Calculated properties

At the HSEsol level, CdZn3O4(11-20) (P3m1, trigonal) (film 4.9 angstroms in thickness) shows an ionization energy of 6.99 eV.
According to PBEsol, YSc2N3(110) (I4/mmm, tetragonal) (film 9.3 angstroms in thickness) has a surface energy of 1.09 J/m2.
At the HSE06 level, Mg5S4Se(11-20) (R3m, rhombohedral) (film 8.1 angstroms in thickness) shows an electron affinity of 2.90 eV.
According to HSE03, AlBN2(11-20) (R3m, rhombohedral) (film 5.7 angstroms in thickness) has a calculated band gap of 3.34 eV.
According to PBE, the (110) surface of CoAgCu2 (P4/mmm) (3.8 Å film) has a work function of 4.59 eV.
At the PBEsol level, the point defect S_{N} in ScAlN2 (R-3m, rhombohedral) (substitution level 1/14) shows a lattice constant a of 3.070 Å, a lattice constant c of 14.95 Å, a mean distance from the doped site to its 6 nearest neighbours of 2.357 Å and a change in volume per atom of 4.212 %.
According to PBEsol, CsCuCl2Br (Cmcm) has an energy of formation of -1.12 eV/atom.
At the HSE06@PBE level, a two-dimensional structure of IrBr3 (C2/m, monoclinic) (thickness 1 layer) shows an electron affinity of 3.48 eV.
According to LDA, Fe2CoNiB2(110) (Fmm2, orthorhombic) (film 3.5 angstroms in thickness) has a surface energy of 3.08 J/m2.
According to PET-MAD-S 1.6 (machine-learned potential), HfTiN2 (P4/mmm, tetragonal) has a volume of 10.7 Å³/atom.
According to r2SCAN, the (001) surface of KSbS2 (C2/c) (14.8 Å film) has an ionization energy of 4.93 eV.
In the lab, Al0.75Ga0.25N (alloy, wurtzite, P63mc) shows a band gap of 5.25 eV (film, 300 K, deep-UV photoluminescence). At the LAK level, GaAl3N4 (P3m1) shows a calculated widest gap near the Fermi level of 4.208 eV and a calculated gap between filled and empty levels of 4.208 eV.
At the PBEsol level, CoFe(001) (Imma, orthorhombic) (film 15.9 angstroms in thickness) shows a work function of 5.01 eV.
According to PBE, the point defect Ca_{i}× in rock-salt CaTe (32-atom host supercell) has a largest shift of a host atom of 0.431 Å.
At the PBEsol level, the (11-20) surface of EuGeN2 (P3m1) (3.5 Å film) shows a work function of 2.23 eV.
According to rSCAN, the point defect P_{O} (site 5 of 6) in K2TaNbO6 (Pm, monoclinic) (P doping level: 16.7%) (remark: doubtful: the moment doesn't fit the electron count, so bands are partly filled on this k-mesh) has a net spin moment of the cell of 0.667 μB and a largest spin moment on one atom of 0.296 μB.
According to RPBE, the point defect Te_{As} (site 2 of 2) in Ga2SbAs (Pmm2, orthorhombic) (substitution level 1/6) (remark: doubtful: it includes the strain energy of another functional's geometry) has a substitution energy of 0.36 eV.
According to r2SCAN, the (110) surface of ThSiO4 (I41/amd) (12.6 Å film) has a calculated smallest direct gap of 4.792 eV.
Experimentally, NbNi3 (I4/mmm) has a = 3.624, c = 7.406 Å (γ'' (body-centred tetragonal)). At the PBEsol level, gamma''-NbNi3 shows a lattice constant a of 3.589 Å, a lattice constant c of 7.385 Å, a density of 9.389 g/cm³, a mean distance to the nearest neighbour of 2.538 Å and a shortest distance between two atoms of 2.538 Å.
According to PBEsol, SnGe5(010) (Imm2, orthorhombic) (H-terminated 6.2 Å slab) has a surface energy relative to the bulk and H2 molecules of 0.371 J/m².
According to PBEsol, TiCoSi(100) (Pnma, orthorhombic) (film 12.1 angstroms in thickness) has a work function of 4.87 eV.
At the MS2 level, B20 PtAl(110) (film 10.4 angstroms in thickness) shows a work function of 4.68 eV.
At the LDA (VWN) level, a two-dimensional structure of WS2 (P63/mmc, hexagonal) (thickness of 3 layers) shows a hole mass (harmonic mean over directions) of 0.689 m_e.
At the PBEsol level, Pb3CdSn2Te4Se2 (Cmmm, orthorhombic) shows a density of states within about 0.4 eV of the Fermi level of 0.130 states/eV per atom.
At the PBE+D3 level, Ge substituting for In (next to 1 As and 3 P) in CuPt-ordered In2PAs (R3m) (1 in 14) shows a calculated gap between filled and empty levels of 0.000 eV.
According to MEAM (force field), CsCl-type NiAl(110) (film 8.2 angstroms in thickness) has a surface energy of 1.65 J/m2.
At the PBE level, LiSbTi2O6 (R3, rhombohedral) (remark: doubtful) shows a mean electron mass of 2.14 m_e.
At the PBE level, B1 HfN shows a density of states within about 0.2 eV of the Fermi level of 0.304 states/eV per atom and a mean Fermi velocity of 10.85 10⁵ m/s.
According to PBE, Mg5HgSTeSe4 (Cm, monoclinic) has a hole mass (harmonic mean over directions) of 0.434 m_e.
At the LDA level, a two-dimensional structure of BiSbSeTe2 (C2/m, monoclinic) (thickness of 3 layers) shows an ionization energy of 5.12 eV.
At the HSE06 level, CuAu-ordered AlGaAs2 (remark: doubtful: it includes the strain energy of another functional's geometry) shows an energy of mixing from AlAs and GaAs in the F-43m structure of 2.671 meV/atom.
At the PBE level, the point defect Cu_{Sn}× in kesterite Cu2ZnSnSe4 (32-atom host supercell) shows a mean outward shift of the defect site's first shell of neighbours of -0.178 Å and a largest shift of a host atom of 0.183 Å.